With HSE06@PBE, we obtain for Ga₂LuAlO₆ [R3] a computed band gap Eg of 5.09 eV.
Calculations on SbScSe₂Te [R3m] with PBE+D3(BJ) yield a computed band gap Eg of 0.51 eV.
With HSE06@PBE, we obtain for Ge₂SnN₄ [Pm] a computed band gap Eg of 2.38 eV.
With DFT (PBEsol), we obtain for Ag5CuSn2 [Pm] (-0.5% uniaxial strain along [100]) a computed band gap Eg of 0.00 eV.
With DFT (PBEsol), we obtain for CaAl₂ZrO₆ [R32] a computed band gap Eg of 3.72 eV.
With revPBE, we obtain for beta-MnO2 [P42/mnm] a computed band gap Eg of 0.00 eV. Experiment gives it a band gap of 0.26 eV (powder).
With LDA (VWN), we obtain for WMoS₄ [P6̄m2] a computed band gap Eg of 0.84 eV. In the lab, WMoS4 (alloy, P63/mmc) shows a band gap of 1.4 eV (photoluminescence at ambient conditions).
With HSE06@PBE, we obtain for an ultrathin sheet of BiSb₃Se₆ a computed band gap Eg of 1.04 eV.
With DFT (PBEsol), we obtain for Ta2Si [I4/mcm] (-1% biaxial strain in the (100) plane) a computed band gap Eg of 0.00 eV. In experiments on unstrained Ta2Si (I4/mcm), the band gap is 0 eV (metallic, no gap).
Calculations on ZrCrMo₄N₆ [P3m1] with DFT (PBE) yield a computed band gap Eg of 0.00 eV.
With DFT (PBEsol), we obtain for V3W4N7 [P3m1] (+1.6% uniaxial strain along [0001], other dimensions held) a computed band gap Eg of 0.00 eV.
With HSE06@PBE, we obtain for berlinite AlPO4 [P3121] (+1% biaxial strain in the (0001) plane) a computed band gap Eg of 7.32 eV. Experimentally, unstrained AlPO4 (phase not stated) has an optical gap of 8.1 eV.